First-principles data

MoN2 (No. 166), (10-14) face by r2SCAN+rVV10 → E_surf 1.43 J/m²
Al2MgS4 (No. 62) by HSE06 → calculated bandgap energy 4.09 eV; vs lab value: band gap = 4.14 eV (single crystal, 300 K, optical energy gap)